Calculated properties

crystal & case & method & density of electronic states g(E) within roughly 0.4 eV on either side of the Fermi level [states/eV per atom] & DOS spin polarization near EF [%] & highest spin moment of any atom [Bohr magnetons] & expt. \\
\hline
hcp Co & (0001) biaxial strain, ε∥ = -3% & PBE & 0.958 & -61.10 & 1.668 & unstrained Co (P63/mmc): ordered moment = 1.71 μB (powder, for Co) \\